{"formula": "GdScS3", "sg": "Pnma, orthorhombic", "xc": "DFT (PBEsol)", "V/N [A^3/atom]": 20.7, "measured": "volume 21.24 Å³/atom (diffraction)"}
{"formula": "B6O", "sg": "R-3m, rhombohedral", "xc": "HSE06+D3", "orientation-averaged shear modulus G [GPa]": 226, "isotropic modulus of elasticity E [GPa]": 520, "ν_iso": 0.149, "single-crystal elastic constant C11 [GPa]": 638, "single-crystal elastic constant C12 [GPa]": 136, "single-crystal elastic constant C13 [GPa]": 51.2, "measured": "shear modulus 198 GPa (ceramic, 298 K, with <1% B2O3, extrapolated to zero porosity), Young's modulus 484 GPa (polycrystal, 99% dense, pulse-echo ultrasound)"}
{"formula": "filled skutterudite EuRu4Sb12", "xc": "HSEsol", "enthalpy of formation [eV per atom]": -0.46}
{"formula": "Li2MoO4", "sg": "R-3", "xc": "optB88-vdW", "V/N [A^3/atom]": 13.6, "measured": "volume 13.49 Å³/atom (150 K, diffraction)"}
{"formula": "Rb2Cu2TiS4", "sg": "P42/mcm, tetragonal", "case": "at the r2SCAN geometry", "xc": "HISS", "theoretical energy gap [eV]": 2.95, "measured": "band gap 2.19 eV (optical absorption)"}
{"formula": "NaCl-type NaBr", "xc": "r2SCAN meta-GGA", "single-crystal elastic constant C33 [GPa]": 48.1, "single-crystal elastic constant C44 [GPa]": 10.8, "single-crystal elastic constant C66 [GPa]": 10.8, "measured": "C44 9.7 GPa (rock-salt, single crystal, 293 K)"}
{"formula": "LiN3", "sg": "C2/m, monoclinic", "xc": "B3LYP", "remark": "from a calculation that gave no moduli", "single-crystal elastic constant C11 [GPa]": 57.5, "single-crystal elastic constant C12 [GPa]": 22.2, "single-crystal elastic constant C13 [GPa]": 10.2, "single-crystal elastic constant C33 [GPa]": 145, "single-crystal elastic constant C44 [GPa]": 1.8, "single-crystal elastic constant C66 [GPa]": 10.0}
{"formula": "rock-salt RbBr", "xc": "HSE06 hybrid DFT", "highest Γ phonon frequency (with NAC) [cm^-1]": 120, "LO phonon frequency at Γ [cm^-1]": 120, "measured": "zone-centre LO phonon 130 cm⁻¹ (NaCl structure, 80 K, inelastic neutron scattering)"}
{"formula": "cubic SrF2", "sg": "Fm-3m, cubic", "case": "at the r2SCAN geometry", "xc": "B3LYP", "theoretical energy gap [eV]": 9.26}
{"formula": "FeOCl", "sg": "Pmmn, orthorhombic", "xc": "rVV10", "V/N [A^3/atom]": 16.2, "measured": "volume 16.47 Å³/atom (diffraction)"}
{"formula": "InF3", "sg": "R-3c, rhombohedral", "case": "at the r2SCAN geometry", "xc": "G0W0@PBE", "theoretical energy gap [eV]": 8.02, "measured": "band gap 8.2 eV"}
{"formula": "cubic BaF2", "xc": "r2SCAN+rVV10", "K0 [GPa]": 64, "measured": "bulk modulus 58.1 GPa (adiabatic)"}
{"formula": "1T-TiS2", "sg": "P-3m1", "xc": "r2SCANh", "theoretical energy gap [eV]": 0.73, "measured": "optical gap 0.7 eV (C6 (CdI2 type), 298 K, near-stoichiometric, slightly Ti-rich)"}
{"formula": "orthorhombic PdSe2", "sg": "Pbca", "xc": "vdW-DF2", "theoretical minimum direct energy gap [eV]": 0.60}
{"formula": "Sr2CuO2Cl2", "sg": "I4/mmm, tetragonal", "xc": "r2SCAN meta-GGA", "remark": "in its own antiferromagnetic order", "net spin moment [μB per atom]": 0.00}
{"formula": "cubic TlMnCl3", "xc": "B3LYP", "K0 [GPa]": 32}
{"formula": "EuB6", "sg": "Pm-3m, cubic", "xc": "PBEsol, at 300 K with vibrations, on the crystal relaxed again in that", "V/N [A^3/atom]": 10.2, "measured": "volume 10.51 Å³/atom (diffraction)"}
{"formula": "VCl3", "sg": "R-3, rhombohedral", "xc": "r2SCAN+U+rVV10", "remark": "in its own antiferromagnetic order", "net spin moment [μB per atom]": 0.00}
{"formula": "jadarite (NaLiHSiB3O8)", "xc": "r2SCANh", "V/N [A^3/atom]": 9.8, "measured": "volume 9.90 Å³/atom (298 K, diffraction)"}
{"formula": "K4Nb2S11", "sg": "Pca21, orthorhombic", "xc": "HSE06 hybrid DFT", "enthalpy of formation [eV per atom]": -1.01}
{"formula": "pyrite-type RuO2", "xc": "r2SCAN meta-GGA", "cohesive energy (Ec) [eV per atom]": 5.10, "measured": "RuO2 (P42/mnm): cohesive energy 5.02 eV per atom (heats of formation)"}
{"formula": "hexagonal close-packed Lu", "xc": "DFT (PBEsol)", "lattice parameter a [Å]": 3.445, "cell length c [Å]": 5.347, "measured": "a = 3.516 Å"}
{"formula": "diaspore (AlO(OH))", "xc": "RPBE, Reuss's bound, as under hydrostatic pressure", "K0 [GPa]": 120, "measured": "bulk modulus 145.3 GPa (ultrasonics by Haussühl)"}
{"formula": "rock-salt CaS", "xc": "HSE06 hybrid DFT", "theoretical minimum direct energy gap [eV]": 4.32, "measured": "smallest direct gap 5.34 eV"}
{"formula": "willemite (Zn2SiO4)", "xc": "revTPSS", "enthalpy of formation [eV per atom]": -2.01, "measured": "formation enthalpy -1584 kJ/mol (willemite, 298 K)"}
{"formula": "α-Ta2C", "xc": "optB88-vdW", "V/N [A^3/atom]": 13.9, "measured": "volume 13.77 Å³/atom (293 K, diffraction)"}
{"formula": "cubic Laves phase ZrZn2", "xc": "revTPSS", "net spin moment [μB per atom]": 0.27, "measured": "saturation moment per atom 0.0567 μB (cubic Laves C15, extrapolated to zero temperature and zero field)"}
{"formula": "farringtonite (Mg3(PO4)2)", "xc": "r2SCAN0", "V/N [A^3/atom]": 12.0, "measured": "volume 12.18 Å³/atom (diffraction)"}
{"formula": "CaTi2O4-type MgCr2O4", "xc": "revPBE", "theoretical energy gap [eV]": 1.16, "measured": "MgCr2O4 (Fd-3m): band gap 3.1 eV (nanostructure)"}
{"formula": "L12 FeNi3", "sg": "Pm-3m, cubic", "xc": "revTPSS", "enthalpy of formation [eV per atom]": -0.09}
{"formula": "Ga2SnGeS6", "sg": "Fdd2, orthorhombic", "xc": "HSEsol", "V/N [A^3/atom]": 23.6, "measured": "volume 23.79 Å³/atom (298 K, diffraction)"}
{"formula": "green phase BaTm2CuO5", "xc": "PBE0", "electronic part of the relative permittivity (εel)": 4.14}